formula  symmetry  case  theory  remark  result  experiment
AuHf  P4/nmm, #129  neutral H in an interstitial position, vs. pure elements, 32 atoms/cell  vdW-DF-cx  doubtful: it includes the strain energy of another functional's geometry  defect formation energy -0.88 eV  -
Mg2Cd3S4Se(010) surface  Imm2, #44  t_film = 8.2 Å  PET-OMat-S (machine-learned potential)  -  surface formation energy 0.40 J/m2  -
Mg5PdIn2  I4/mmm, #139  -  PBEsol  -  volume per atom 19.9 A^3/atom  -
Co3In7  Im-3m  -  r2SCAN  -  unit cell dimension a 9.267 angstrom  -
Ta3W3Mo  R3m, #160  -  r2SCAN  -  unit cell dimension a 4.537 angstrom; lattice parameter c 19.53 angstrom  -
Ba2In3Ga4Sn  P-4m2, #115  neutral Ga self-interstitial, vs. pure elements, 30 atoms/cell  PET-OMat-S (machine-learned potential)  -  defect formation energy 1.48 eV  -
FeAlO4  I41md, #109  -  BEEF-vdW  not the ground state  magnetization M 0.50 μB/atom  -
strontium orthostannate (Sr2SnO4)  P42/ncm, #138  -  HSE06  -  theoretical maximum gap around the Fermi energy 4.586 eV; theoretical occupied-unoccupied gap 4.586 eV  Sr2SnO4 (Cmce): optical gap = 4.6 eV (roughly, at an unstated temperature, by optical absorption)